Simulation summary

PBE0 run on CaGe2Br6 (#166) finished: calculated band gap = 3.63 eV
DD-r2SCANH run on Cs3LaLu2S6 (#8) finished: calculated band gap = 4.05 eV
RS-DDH run on IrPS (P213) finished: calculated band gap = 2.31 eV
CAM-B3LYP run on PbTiO3 (#11) finished: calculated band gap = 7.23 eV
GW (G0W0@HSE06) run on Y2In2GaN5 (R-3m), -2.25% biaxial strain in the (10-10) plane, other dimensions held finished: calculated band gap = 2.62 eV
r2SCAN run on ScPdAg (#42) finished: calculated band gap = 0.00 eV
MS0 run on Ni3Sn-type La3Al (P63/mmc) finished: calculated band gap = 0.00 eV; vs experiment: band gap = 0 eV (a metal, no gap)
DSH run on MgCd2Zn3Se6 (#156) finished: calculated band gap = 2.47 eV
HSE06 run on TiTa2B4 (#71) finished: calculated band gap = 0.00 eV
TM run on AuB (#129) finished: calculated band gap = 0.00 eV
HSE06 run on GeTe2 (#43), biaxially strained by -3% in the (001) plane finished: calculated band gap = 1.24 eV; vs experiment: GeTe2 (phase not stated): optical gap = 0.82 eV (film, annealed at 100 °C, partly crystallised, Tauc plot)
HSE06 run on MgHg2SSe2 (#71) finished: calculated band gap = 0.00 eV